compound & space group & functional & remark & volume [Å³/atom] & experiment \\
\hline
Au$_{2}$AlGa$_{3}$ & Pn$\bar{3}$m & DFT (PBEsol) & - & 18 & - \\
CoRhAg2Cu4 & P4/nmm & DFT (PBEsol) & - & 13 & - \\
rhombohedral lanthanum aluminate & R$\bar{3}$c & optB88-vdW & - & 11 & volume = 10.85 Å³/atom (diffraction) \\
BaSrHfZrO$_{6}$ & C2/c & r2SCAN meta-GGA & - & 14 & - \\
CoAuSi$_{2}$ & Pmn2$_{1}$ & DFT (PBE) & - & 14 & - \\
Ta6Fe7 & R-3m & r2SCAN meta-GGA & doubtful & 14 & - \\
TaSiC$_{2}$ & P6$_{3}$mc & DFT (PBEsol) & - & 12 & - \\
Cs$_{4}$SnPb$_{3}$I$_{12}$ & Im$\bar{3}$m & DFT (PBEsol) & - & 49 & - \\
HgZnSe$_{2}$ & R3m & DFT (PBE) & - & 27 & - \\
Cd$_{2}$ZnSeTe$_{2}$ & Imm2 & r2SCAN meta-GGA & - & 31 & - \\
TaNbO$_{5}$ & P2/m & DFT (PBE) & - & 18 & - \\
α-cristobalite SiO2 & P43212 & Tersoff (force field) & - & 15 & volume = 14.40 Å³/atom (338 K, diffraction) \\
ScOs$_{2}$ & P6$_{3}$/mmc & DFT (PBEsol) & - & 16 & - \\
Al$_{3}$InAsSb$_{3}$ & Pm & DFT (PBEsol) & - & 29 & - \\
iron(II) oxide (FeO) & P4$_{2}$/mmc & DFT (PBE) & not the ground state & 10 & FeO (R-3m): volume = 10.05 Å³/atom (10 K, diffraction) \\
MgCdS$_{2}$ & P3m1 & DFT (PBE) & - & 25 & - \\